DFT results

Ru3Al2Si (ruthenium aluminum silicide) in Cmmm, orthorhombic (+4.5% biaxial strain in the (100) plane) was studied in HSE06, where its calculated band gap equals 0.00 eV.

Within GAM, MnWCo3 intermetallic in Cc, monoclinic is found to have a calculated band gap of 0.00 eV.

LaCuGe (lanthanum copper germanide) in P-6m2, hexagonal (on the lattice of UCuGe) was studied in GGA-PBEsol, where its calculated band gap equals 0.00 eV.

Within HSE12s+SOC, Ta5W2 intermetallic in R-3m, rhombohedral is found to have a calculated band gap of 0.00 eV.

Within HSE06, Ba2LaTaO6 (barium lanthanum tantalum oxide) in R-3, rhombohedral (-1.5% biaxial strain in the (11-20) plane) (remark: doubtful: the cells may differ in a second way, such as a distortion that only some of them made, so their differences needn't come from the stated change) is found to have a calculated band gap of 5.11 eV.

Within r²SCAN, BaZrIrAl intermetallic in F-43m, cubic (remark: doubtful: the gap is so narrow that the bands may be crossed or inverted) is found to have a calculated band gap of 0.07 eV.

pyrochlore Y2Mo2O7 (at 15 GPa) was studied in HSE06, where its calculated band gap equals 0.00 eV.

Within HSE06, SnCd4SeTe4 in I4/mmm, tetragonal (on the lattice of SnGe4SeTe4) is found to have a calculated band gap of 0.00 eV.

Within r²SCAN, Zr10PdPt in C2/m is found to have a calculated band gap of 0.00 eV.

Sc4PdPt2Ga in R-3m (+0.75% uniaxial strain along [0001]) was studied in r²SCAN, where its calculated band gap equals 0.00 eV.

A 2D slab of InGa2TeSe2 (+3% uniaxial strain in its plane, at right angles to a shortest lattice vector) was studied in r²SCAN, where its calculated band gap equals 1.44 eV.

Within r2SCAN+D3(BJ), C6H14N4O4S2 in P-1 is found to have a calculated band gap of 2.70 eV.

Within GGA-PBEsol, CdSiO3 in P21/c (+1% uniaxial strain along [010]) is found to have a calculated band gap of 2.63 eV. Experiment gives unstrained CdSiO3 (P21/c) a band gap of 5.1 eV (powder, 10 K, synchrotron UV-VUV luminescence excitation edge).

Mg2Hg5S5Se2 in Cm was studied in AM05 (remark: doubtful: the gap is so narrow that the bands may be crossed or inverted), where its calculated band gap equals 0.08 eV.

hexagonal TeSb2 in P-3m1 (at 1 GPa) was studied in rev-vdW-DF2, where its calculated band gap equals 0.00 eV.

Ti3Pd2PtIn3 in P-62m (+1.2% uniaxial strain along [0001]) was studied in GGA-PBEsol, where its calculated band gap equals 0.00 eV.

Li2MgY3S6 (lithium magnesium yttrium sulfide) in C2/m, monoclinic (+0.75% shear strain between [001] and [010]) was studied in HSEsol, where its calculated band gap equals 0.00 eV.

Within GGA-PBEsol, HfVCoSi2 (hafnium vanadium cobalt silicide) in I-4m2, tetragonal (on the lattice of HfZrCoSi2) is found to have a calculated band gap of 0.00 eV.

W3Si5C8 in P3m1, trigonal was studied in SCAN, where its calculated band gap equals 0.00 eV.

Te2O2SeS in Pm was studied in HSE06+D3, where its calculated band gap equals 2.29 eV.

In2Al5P6As in R3m, rhombohedral (-0.75% biaxial strain in the (11-20) plane) was studied in HSE06, where its calculated band gap equals 1.88 eV.

Y2Ga4ScAlN8 in Amm2 (-3% uniaxial strain along [001], other dimensions held) was studied in DD-r2SCANH, where its calculated band gap equals 3.02 eV.

Pd4In in Imma was studied in r²SCAN, where its calculated band gap equals 0.00 eV.

Ta11W intermetallic in Cmmm, orthorhombic (+4.5% biaxial strain in the (001) plane, other dimensions held) was studied in r²SCAN, where its calculated band gap equals 0.00 eV.

Within LMBJ, CaCuBi in Pnma is found to have a calculated band gap of 0.00 eV.

Within HSE06, Sr3Au2Sn3Pb intermetallic in P1, triclinic (P1 order with 50% unlike pairs) is found to have a calculated band gap of 0.00 eV.

Within HSE06+D3(BJ), FeTeCl7 in P1, triclinic (at 4 GPa) is found to have a calculated band gap of 2.69 eV.

Within LDA (VWN), WV2C (tungsten vanadium carbide) in Cmcm, orthorhombic is found to have a calculated band gap of 0.00 eV.

LuCdSn2 in P4/nmm was studied in HISS+SOC, where its calculated band gap equals 0.00 eV.

Within HSE12, Na4CuBr5 in R3m is found to have a calculated band gap of 3.45 eV.

chromium selenide bromide in C2/m, monoclinic (spins up-up-down) was studied in HSE06, where its calculated band gap equals 1.99 eV.

Hf2ZrSn2Se10 in P-3m1 (-2% biaxial strain in the (0001) plane) was studied in HSE06+D3, where its calculated band gap equals 0.83 eV.